DFT results

## AuInGa₂ [P4/mmm]
HSE06 results
remark: doubtful
mean Fermi speed: 11.21 10⁵ m/s

## Y₂ZnGa [Amm2]
HSE06 results
cell volume per atom: 23.8 Å³ per atom

## A15 Mo₃Ir, uniaxial [111] strain of +1%
LDA results
DOS within ~0.2 eV of EF: 1.144 states/eV per atom

## YHf₂TaO₈ [I4̄m2]
r2SCAN results
wavenumber of the lowest-lying optical phonon at the Brillouin zone centre (negative if imaginary): -95.88 cm⁻¹
mean high-frequency relative permittivity: 4.461
zero-frequency electronic refractive index (directional average): 2.112
refractive index difference ne − no: 0.130

## theta-aluminium oxide [C2/m], pressure: 3 GPa
r2SCAN results
cell volume per atom: 9.2 Å³ per atom
experimental value: Al2O3 (C2/m) at ambient pressure: volume 9.37 Å³/atom (diffraction)

## TiAg₃ [P6₃/mmc], under biaxial strain of +2% in the (0001) plane
EAM (force field) results
cell volume per atom: 17.8 Å³ per atom

## YNbSi [P4/nmm]
HSE06 results
enthalpy of formation: -0.74 eV atom⁻¹

## Ba₂AgAuO₄ [C2/m], sheared by +3.38% between the [100] and [001] axes
PBE0+SOC results
remark: without LO-TO splitting
highest optical phonon frequency at Γ: 580 cm⁻¹

## Zn₂Mg₂SeTe₃ [R3m]
PET-OMat-S (machine-learned potential) results
remark: without LO-TO splitting
highest optical phonon frequency at Γ: 281 cm⁻¹

## CsTiO6Cl [P312]
PBEsol results
remark: without LO-TO splitting
highest optical phonon frequency at Γ: 741 cm⁻¹

## BaBiSe₃ [C2/m]
TASK results
directionally averaged hole effective mass (harmonic mean): 0.280 m0

## Pt₃In₄ [Cmmm]
r2SCAN results
cell volume per atom: 19.4 Å³ per atom

## Ba2BiInS5 [Cmc21]
PBEsol results
remark: without LO-TO splitting
highest optical phonon frequency at Γ: 334 cm⁻¹

## A15 Nb3Ge [Pm-3n]
HSE06 results
cell volume per atom: 16.9 Å³ per atom
experimental value: volume 17.25 Å³/atom (diffraction)

## Na3HF2 [Immm]
PBEsol results
effective mass of electrons: 0.71 m0

## CaMgScIn [F4̄3m]
PET-OMAD-S (machine-learned potential) results
compression modulus: 45 GPa